First-principles data

With Stillinger-Weber (force field), we obtain for orthorhombic ordered Cd0.75Zn0.25S0.5Te0.5 (space group Pmm2) a volume of 28 Å^3/atom.
With r²SCAN+D3(BJ), we obtain for orthorhombic SiS2 (space group Ibam) (+3% uniaxial strain along [100]) a volume of 24 Å^3/atom. In the lab, unstrained SiS2 (Ibam) shows a volume of 24.96 Å³/atom (diffraction).
Calculations on tiemannite (HgSe) (ε_biax = -1% in the (110) plane) with PET-OMat-S (machine-learned potential) yield a volume of 30 Å^3/atom. Experimentally, unstrained HgSe (F-43m) has a volume of 28.07 Å³/atom (diffraction).
With DFT (PBEsol), we obtain for orthorhombic HfNi5 (space group Cmmm) (ε_biax = -1.5% in the (100) plane) a volume of 12 Å^3/atom.
With DFT (PBEsol), we obtain for tetragonal Nb2IrPt5 (space group I4/mmm) (-1% axial strain in the [100] direction) a volume of 15 Å^3/atom.
With PET-OMat-S (machine-learned potential), we obtain for hexagonal ScSH (space group P-6m2) a volume of 13 Å^3/atom.
Calculations on MgCd3SeTe3 (space group Pm) with hybrid DFT (HSE06) yield a volume of 33 Å^3/atom.
Calculations on Ag4Se3 (space group I41/amd) with HISS yield a volume of 28 Å^3/atom.
With PET-OMAD-S (machine-learned potential), we obtain for tetragonal Ca2PtSn (space group P4/mmm) a volume of 23 Å^3/atom.
With vdW-DF3-opt2, we obtain for trigonal In2Ga4PBi5 (space group P3m1) a volume of 32 Å^3/atom.
With HSEsol, we obtain for Cr3Si-type V3As a volume of 12 Å^3/atom.
With PET-OMAD-S (machine-learned potential), we obtain for La2VAsO8 (space group I-4m2) a volume of 15 Å^3/atom.
Calculations on cubic CuGaC4N4 (space group P-43m) with PET-OMAD-S (machine-learned potential) yield a volume of 19 Å^3/atom.
With GFN1-xTB (tight binding), we obtain for monoclinic Pb6SSe5 (space group C2/m) (ε_biax = +0.5% in the (100) plane) a volume of 26 Å^3/atom.
Calculations on cubic BaCl2 (space group Fm-3m) with DFT (r2SCAN) yield a volume of 33 Å^3/atom. Experimentally, it has a volume of 32.95 Å³/atom (diffraction).
With DFT (r2SCAN), we obtain for tetragonal Cu2PtNiAl2 (space group P4mm) a volume of 13 Å^3/atom.
With GFN1-xTB (tight binding), we obtain for IrPd7 (space group Fm-3m) a volume of 16 Å^3/atom.
With DFT-LDA, we obtain for orthorhombic ordered In0.5Al0.5Sb (space group Pmmn) a volume of 24 Å^3/atom.
Calculations on wolframite-type InVO4 (ε_biax = -1.5% in the (001) plane) with BEEF-vdW yield a volume of 11 Å^3/atom. When unstrained InVO4 (Cmcm) is measured, the volume is 13.53 Å³/atom (diffraction).
With hybrid DFT (HSE06), we obtain for cubic Mg6ZnGa (space group Pm-3) a volume of 21 Å^3/atom.
With MEAM (force field), we obtain for trigonal Si5C (space group P3m1) (at a pressure of 6 GPa) a volume of 16 Å^3/atom.
With DFT-LDA, we obtain for orthorhombic Li3BiSe4 (space group Cmmm) a volume of 20 Å^3/atom.
With HSE06+D3(BJ), we obtain for W4S5Se3 (space group P3m1) (at 0.5 GPa) a volume of 17 Å^3/atom.
Calculations on La2PbSnO6 (space group R-3) with PBEsol+D3(BJ) yield a volume of 16 Å^3/atom.
With MACE-MPA-0 (machine-learned potential), we obtain for monoclinic Cs2Cd2OSe2 (space group C2/m) a volume of 31 Å^3/atom.
With DFT (PBEsol), we obtain for rhombohedral NaNCO (space group R3m) (at a pressure of 7.5 GPa) a volume of 12 Å^3/atom. In experiments on NaNCO (R3m) at ambient pressure, the volume is 13.93 Å³/atom (diffraction).
With DFT-LDA, we obtain for tetragonal InGe2Sb (space group I-42d) a volume of 28 Å^3/atom.
With hybrid DFT (HSE06), we obtain for orthorhombic NiZnAl (space group Pmmm) a volume of 15 Å^3/atom.
Calculations on tetragonal ScZrRuCo (space group P4mm) (ε_biax = +2.4% in the (100) plane) with DFT (PBEsol) yield a volume of 16 Å^3/atom.
Calculations on trigonal ordered Ga0.5Al0.5P0.75Sb0.25 (space group P3m1) with r²SCAN+SOC yield a volume of 22 Å^3/atom.
With hybrid DFT (HSE06), we obtain for rhombohedral W2NiAl3 (space group R-3m) a volume of 14 Å^3/atom.
With MACE-MPA-0 (machine-learned potential), we obtain for cubic ZrRhCo4 (space group F-43m) a volume of 13 Å^3/atom.